DFT results

| compound | space group | system | theory | remark | result | experimental value |
|---|---|---|---|---|---|---|
| Cd2 S1 Se1 | #160 | - | r2SCAN | - | computed bandgap 1.1 eV | - |
| 2H beta-GaSe | - | +2% biaxial strain in the (0001) plane | PBE+D3(BJ) | - | unit-cell parameter a 3.847 Å; lattice constant c 15.76 Å; theoretical density 4.890 g/cc; mean nearest-neighbor separation 2.473 Å; shortest bond length from Ga to its first coordination sphere 2.448 Å; longest Ga–neighbour distance in the first coordination sphere 2.498 Å | unstrained GaSe (hexagonal, P63/mmc): a = 3.755, c = 15.94 Å, density 5.03 g/cm³ |
| O2 Rh1 | #225 | - | MACE-MPA-0 (machine-learned potential) | - | volume per atom 10 A^3/atom | - |
| I2 Pb1 | - | sheet | HSE06@PBE | - | ionisation energy 6.9 eV | - |
| Ba1 O2 | #62 | - | r2SCAN | - | longest O–neighbour distance in the first coordination sphere 1.468 Å | - |
| Al1 O3 Y1 | #156 | - | WC | - | electron effective mass m* 0.38 mₑ | - |
| Mo3 S8 V1 | #187 | - | LDA (VWN) | - | mean density of states in a window of roughly ±0.4 eV centred on EF 0.210 states/eV per atom; largest atomic spin magnetic moment 0.001 μ_B | - |
| AgGaOS | P3m1 | - | PBE | - | mean density of states in a window of roughly ±0.2 eV centred on EF 0.383 states/eV per atom | - |
| LiCo6P4 | P-6m2 | +4.5% biaxial strain in the (10-10) plane | revTPSS | - | volume per atom 12 A^3/atom | - |
| As1 Bi3 Se6 | - | sheet, +2.4% uniaxial strain along a shortest lattice vector | PBE | - | ΔE vs. the undeformed cell 2.997 meV per atom; uniaxial stress (tension positive) 1.437 N/m | - |
| Ba1 Hf2 O6 Sr1 | #125 | - | HSE06@PBE | - | computed bandgap 5.6 eV | - |
| As1 B5 N2 Sb2 | #5 | - | PET-MAD-S 1.6 (machine-learned potential) | - | lowest Γ-point phonon frequency excluding acoustic modes (imaginary reported as negative) 91.25 cm⁻¹ | - |
| galena (PbS) | Fm-3m | at 8 GPa | PBEsol | - | volume per atom 23 A^3/atom | PbS (Fm-3m) at ambient pressure: volume 25.98 Å³/atom (200 K, diffraction) |
| Mo3 W1 | #65 | -1.5% uniaxial strain along [010] | r2SCAN | doubtful | ΔE vs. the undeformed cell 3.572 meV per atom | - |
| Au1 Pt1 Ti2 | #123 | - | PET-OMat-S (machine-learned potential) | without LO-TO splitting | ω_max(Γ) 259 cm⁻¹ | - |
| Mn2 Se1 Te1 | #187 | - | revPBE | doubtful | mean density of states in a window of roughly ±0.2 eV centred on EF 0.065 states/eV per atom | - |